Within DFT-PBEsol, C₂NbTaV (R3m, no. 160) is found to have a resistivity times mean free path, ρλ (along c) of 10.88 10⁻¹⁶ Ω m². Within DFT-r2SCAN, delafossite CuLaO₂ (R3̄m, no. 166) (remark: doubtful: it includes the strain energy of another functional's geometry) is found to have an energy of formation of -2.5 eV/atom. Experimentally, unstrained GaSb (zincblende, F-43m) has a band gap of 0.81 eV (4 K). cubic gallium(III) antimonide (+1.5% uniaxial strain parallel to [111]) was studied in PBE0, where its calculated smallest direct gap equals 1.411 eV. Within DFT-PBEsol, luzonite AlAs₄Ga₃ is found to have a longitudinal speed of sound in a polycrystal of 5.075 km/s, a transverse speed of sound in a polycrystal of 2.926 km/s and an elastic Debye temperature of 341.4 K. Experiment gives unstrained CeO2 (Fm-3m) a volume of 13.20 Å³/atom (diffraction). Within DFT-PBEsol, ceria (cerium(IV) oxide) (Fm3̄m, no. 225) (-2% uniaxial strain parallel to [111]) is found to have a volume of 13 Å³/atom. Within DFT-PBE, B₆LuY₂ (R3̄m, no. 166) is found to have a bulk modulus of 169 GPa. As measured, unstrained BeSe (zincblende, F-43m) has a smallest direct gap of 5.5 eV (direct gap at zone centre). Within GW (G₀W₀@PBE), B3 beryllium selenide (biaxially strained by -1.5% in the (001) plane) is found to have a calculated smallest direct gap of 5.830 eV. GeNbTa (P3m1, no. 156) was studied in DFT-PBEsol, where its lowest optical phonon at the zone centre (negative if imaginary) equals 133.2 cm⁻¹, its resistivity from phonons at 300 K (in the basal plane) equals 27.44 μΩ cm, its resistivity from phonons at 300 K (along c) equals 28.10 μΩ cm, its electron-phonon coupling constant λ equals 0.571 and its electrons' mean free path at 300 K equals 6.081 nm. Within PET-OMAD-S (machine-learned potential), KHgAs (P63/mmc) is found to have an energy of formation of -0.4 eV/atom. Within DFT-r2SCAN, fluorite-type PtAl2 (Fm-3m) is found to have a density of states within about 0.2 eV of the Fermi level of 0.375 states/eV per atom, a mean Fermi velocity of 10.36 10⁵ m/s, a Drude plasma energy (mean over directions) of 8.160 eV and a resistivity times mean free path, ρλ (mean over directions) of 8.189 10⁻¹⁶ Ω m². As measured, Ga4Sr (I4/mmm) has a volume of 21.19 Å³/atom (diffraction). Within DFT-PBEsol, Ga₄Sr (I4/mmm, no. 139) is found to have a volume of 21 Å³/atom. Experiment gives AlCu (C2/m) a volume of 14.03 Å³/atom (diffraction). AlCu (P4/nmm, no. 129) was studied in DFT-PBEsol, where its volume equals 13 Å³/atom. Cu (Fm-3m) (-0.75% biaxial strain in the (001) plane) was studied in DFT-PBEsol, where its resistivity times mean free path, ρλ (in the basal plane) equals 6.486 10⁻¹⁶ Ω m², its resistivity times mean free path, ρλ (along c) equals 6.441 10⁻¹⁶ Ω m², its energy relative to the unstrained cell equals 0.649 meV/atom and its mean in-plane stress, positive in tension equals -1.344 GPa. Within DFT-PBE, hcp magnesium metal (P6₃/mmc, no. 194) is found to have a lowest optical phonon at the zone centre (negative if imaginary) of 124.8 cm⁻¹. GaHSiSr (P3m1, no. 156) was studied in PBE+D3(BJ) (remark: doubtful: the gap is so narrow that the bands may be inverted), where its mean electron mass equals 0.28 m_e. When KMgBi (P4/nmm) is measured, the band gap is 0.02 eV (single crystal, 5.2 K, scanning tunnelling spectroscopy). Within HSE06@PBE, KMgBi (P4/nmm) is found to have a calculated band gap of 1.1 eV. GaInN₂ (R3m, no. 160) was studied in DFT-PBEsol, where its shear modulus (Hill average) equals 70.30 GPa, its Young's modulus (Hill average) equals 183.0 GPa, its elastic constant C11 equals 260.8 GPa, its elastic constant C12 equals 99.29 GPa and its elastic constant C13 equals 87.05 GPa. AlCuTi₂ (P3m1, no. 156) was studied in EAM (force field), where its elastic constant C44 equals 25.29 GPa, its Poisson's ratio (Hill average) equals 0.348, its longitudinal speed of sound in a polycrystal equals 5.194 km/s, its transverse speed of sound in a polycrystal equals 2.506 km/s and its elastic Debye temperature equals 330.6 K. Mo₃W (P2/m, no. 10) was studied in EAM (force field), where its bulk modulus equals 289 GPa. alpha-LiAlO2 (R-3m) (at 4.5 GPa) was studied in DFT-PBEsol (remark: without LO-TO splitting), where its top optical phonon equals 728 cm-1. Experimentally, KF (Fm-3m) has a formation enthalpy of -134.5 kcal/mol, or -2.916 eV/atom (298 K). KF (Fm-3m) was studied in DFT-PBE, where its energy of formation equals -2.7 eV/atom. B2 PdCu (Pm-3m) (-2% uniaxial strain along [110]) was studied in DFT-r2SCAN, where its lowest optical phonon at the zone centre (negative if imaginary) equals 205.7 cm⁻¹. When LuNi2 (Fd-3m) is measured, the volume is 14.81 Å³/atom (diffraction). Within DFT-PBEsol, LuNi₂ Laves phase (Fd3̄m, no. 227) is found to have a volume of 14 Å³/atom. When unstrained Mg2Si (fluorite, Fm-3m) is measured, the smallest direct gap is 2.1 eV (Γ15 to Γ1 transition, from optical spectra). Within DFT-HSE06, Mg2Si (Fm-3m) (-1% biaxial strain in the (110) plane) is found to have a calculated smallest direct gap of 2.632 eV.